At the DFT-HSE06 level, a neutral vacancy on the Zr sublattice (site 3 of 5) in zirconium indium nitride (Zr₄InN) (P2/m, No. 10) (24 atoms per supercell, pure elements as reference) (remark: doubtful: it includes the strain energy of another functional's geometry) shows an energy of formation of 2.1 eV.

According to DFT-PBEsol, the (001) facet of yttrium iron carbide (Y₂FeC₂) (C2/m, No. 12) (slab thickness = 11.3 Å) has a DOS near EF (about ±0.2 eV) of 0.694 states/eV per atom, a degree of spin polarisation around EF of 13.16 % and a largest on-site spin moment of 0.637 μ_B.

At the DFT-HSE06 level, In substituting for Ag in Ag₂CO₃ (P2₁/m, No. 11) (1 in every 12 substituted) shows a calculated largest spacing between adjacent energy levels near the Fermi level of 1.968 eV and a calculated E_LUMO − E_HOMO of 1.968 eV. Measurements on undoped Ag2CO3 (monoclinic, P21/m) find a band gap of 2.5 eV.

At the DFT-HSE06 level, Sc3O (P63/mcm) shows a DOS near EF (about ±0.4 eV) of 0.709 states/eV per atom.

According to DFT-r2SCAN, a neutral native C interstitial in C₃SiZr₄ (P6₃/mmc, No. 194) (64 atoms per supercell, pure elements as reference) (remark: doubtful) has an energy of formation of 0.8 eV.

According to DFT-PBEsol, Sb substituting for Pt in PtAg₃ intermetallic (Pm3̄m, No. 221) (1 in every 8 substituted) has a DOS near EF (about ±0.4 eV) of 0.286 states/eV per atom.

At the HSE06+D3(BJ) level, W substituting for Si in orthorhombic Se₂Si (1 in every 16 substituted) shows a calculated E_LUMO − E_HOMO of 1.434 eV.

At the rMS-RPBEl level, the (110) facet of TaNbWMo intermetallic (F4̄3m, No. 216) (slab thickness = 4.5 Å) shows a vacuum work function of 4.4 eV.

At the r²SCAN+D4 level, a sheet of LuOBr (R-3m) (1 layer) shows a cleaving energy of 0.2 J m⁻².

At the DFT-r2SCAN level, Mn substituting for Co in iron cobalt phosphide (Fe₃CoP₄) (Pm, No. 6) (1 in every 4 substituted) shows a DOS near EF (about ±0.4 eV) of 0.337 states/eV per atom, a net μ_spin per cell of 6.888 μ_B and a largest on-site spin moment of 0.940 μ_B.

According to DFT-HSE06, tantalum molybdenum gallium carbide (TaMo₇Ga₄C₄) (C2/m, No. 12) (two dopants in close proximity) has a DOS near EF (about ±0.4 eV) of 0.446 states/eV per atom.

At the DFT-r2SCAN level, Cd₃S₂SeTe₃Zn₃ (Pm, No. 6) shows an atomic volume of 27 Å³ per atom.

According to rev-vdW-DF2, a neutral vacancy on the Pd sublattice (site 3 of 3) in Sc₆Pd₅In intermetallic (C2/m, No. 12) (24 atoms per supercell, pure elements as reference) (remark: doubtful: it includes the strain energy of another functional's geometry) has an energy of formation of 2.4 eV.

According to DFT-HSE06, the (11-20) surface of Hg2ZnSe3 (P3m1) (10.5 Å film) has a calculated energy gap of 1.4 eV.

At the r²SCAN+SOC level, barium calcium germanide (BaCaGe) (Pnma, No. 62) (remark: doubtful: it includes the strain energy of another functional's geometry) shows an E_f of -0.7 eV atom⁻¹.

At the HISS level, the (100) facet of cadmium mercury sulfide (CdHgS₂) (P4̄m2, No. 115) (slab thickness = 18.6 Å) shows a CBM depth below vacuum of 4.7 eV.

According to HSE12s, Sc₃In₅ intermetallic (Cmmm, No. 65) has a DOS near EF (about ±0.4 eV) of 0.477 states/eV per atom.

At the DFT-PBEsol level, a neutral vacancy on the F sublattice in a sheet of F₂O₆P₂Zr (33-atom supercell) (remark: doubtful) shows an ionization energy of 6.3 eV.

At the DFT-r2SCAN level, the (110) facet of TaNbMoMn intermetallic (P4mm, No. 99) (slab thickness = 6.6 Å) (remark: doubtful: the cells may be in different spin or electronic states, so their differences needn't come from the stated change) shows a surface energy γ of 2.5 J m⁻².

At the optB88-vdW level, the (100) facet of TaNi₄Ga intermetallic (C2/m, No. 12) (slab thickness = 8.5 Å) (remark: doubtful: it includes the strain energy of another functional's geometry) shows a surface energy γ of 2.1 J m⁻².

At the optB88-vdW level, Ga substituting for B in iridium nickel indium boride (IrNi₂InB) (P2/m, No. 10) (1 in every 6 substituted) shows a DOS near EF (about ±0.4 eV) of 0.526 states/eV per atom.

At the r²SCAN+rVV10 level, the (110) facet of RuIr₄Co₃ intermetallic (P4/mmm, No. 123) (slab thickness = 7.5 Å) (remark: doubtful) shows a vacuum work function of 5.1 eV.

At the rVV10 level, Ag₂I₆Te (P3̄1m, No. 162) (remark: doubtful) shows an electron effective mass m* of 0.32 m0.

According to r²SCAN+D3(BJ), ZnTe (P-3m1) has a cell parameter a of 4.268 Å and a c of 7.151 Å.

According to DFT-r2SCAN, gold copper indium telluride (AuCuIn₂Te₄) (I4̄2m, No. 121) has a cell parameter a of 6.345 Å and a c of 12.64 Å.

According to DFT-HSE06, a neutral Cu interstitial in cesium silver oxide (CsAgO) (I4/mmm, No. 139) (36-atom supercell) has a calculated largest spacing between adjacent energy levels near the Fermi level of 0.972 eV, a calculated E_LUMO − E_HOMO of 0.972 eV, a net μ_spin per cell of 1 μ_B and a largest on-site spin moment of 0.194 μ_B.

According to DFT-r2SCAN, BiO₂SbSr₂Te₃ (Cm, No. 8) has an atomic volume of 28 Å³ per atom.

At the DD-RSH-CAM level, CaIrO3-type GeMgO₃ shows a calculated largest spacing between adjacent energy levels near the Fermi level of 6.483 eV and a calculated E_LUMO − E_HOMO of 6.483 eV. When GeMgO3 (Pbca) is measured, the optical gap is 5.68 eV (polycrystal, 295 K, diffuse reflectance).

According to optPBE-vdW, the (010) facet of lanthanum bismuth telluride (La₃Bi₂Te) (Immm, No. 71) (slab thickness = 9.8 Å) has a vacuum work function of 3.3 eV.

At the DFT-HSE06 level, Pd substituting for Pt (8-fold site) in LaPt₄Ga₆ intermetallic (P6̄m2, No. 187) (1 in every 12 substituted) shows a DOS near EF (about ±0.4 eV) of 0.304 states/eV per atom.

At the DFT-PBEsol level, a neutral vacancy on the In sublattice (site 3 of 4) in Mg₂In₉Ga intermetallic (P4/mmm, No. 123) (24 atoms per supercell, pure elements as reference) (remark: doubtful) shows an energy of formation of 0.5 eV.

According to DFT-PBEsol, Ti3Co3RuAl (C2221) has an E_f of -0.6 eV atom⁻¹.